Simulation summary

Calculations on zinc-blende SiGe (space group F-43m) ((001) plane strained biaxially by +1.5%) with WC (remark: doubtful: the gap is so narrow that the bands may be inverted) yield a conduction-band effective mass of 0.28 mₑ.

Calculations on BiKF4 (space group R-3m) with PBEsol yield a ΔHf of -2.6 eV per atom.

Calculations on ScFeBi2O6 (space group P4/mmm) with PBEsol yield a mass density of 8.493 g/cm³, a nearest-neighbor distance averaged over all atoms of 2.072 angstrom, a unit-cell parameter a of 3.955 angstrom, a c lattice constant of 7.685 angstrom and an average distance from the Bi site to its 12 nearest neighbors of 2.771 angstrom.

With LDA, we obtain for Ni2PdPtSi4 (space group Pm) ((010) plane strained biaxially by +2%) a mean atomic volume of 13 Å³ per atom.

With PBEsol, we obtain for orthorhombic zinc germanium dinitride (space group Pna21) ((001) plane strained biaxially by +3%) a strain energy of 22.27 meV/atom.

Calculations on ZrHfSr2O6 (space group Amm2) with PBE yield a ΔHf of -3.3 eV per atom.

With r²SCAN+rVV10, we obtain for tin(II) oxide (space group Pmn21) (biaxially strained by -3% in the (010) plane, cell otherwise fixed) (remark: without LO-TO splitting) a maximum zone-center phonon frequency (no LO-TO splitting) of 521 cm^-1.

With PBEsol, we obtain for RbCsGe2Cl6 (space group Pm) (-1.6% uniaxial deformation along [100]) a conduction-band effective mass of 1.07 mₑ.

With PBEsol, we obtain for In3PAsSb (space group Imm2) a mean atomic volume of 29 Å³ per atom.

Calculations on Au2Rb2I5Cl (space group Cm) with HSE06@PBE yield a calculated bandgap of 1.0 eV.

With PBEsol, we obtain for LiNaO (space group F-43m) a mean atomic volume of 12 Å³ per atom.

Experiment gives MoCaBa2O6 (I4/m) a = 5.906, c = 8.388 Å (tetragonal tilted double perovskite (a0a0c-), 100 K, synchrotron X-ray powder diffraction). Calculations on MoCaBa2O6 (space group I4/m) with PBEsol yield a mass density of 5.809 g/cm³, a nearest-neighbor distance averaged over all atoms of 2.122 angstrom, a unit-cell parameter a of 5.870 angstrom, a c lattice constant of 8.409 angstrom and an average distance from the Mo site to its 6 nearest neighbors of 1.922 angstrom.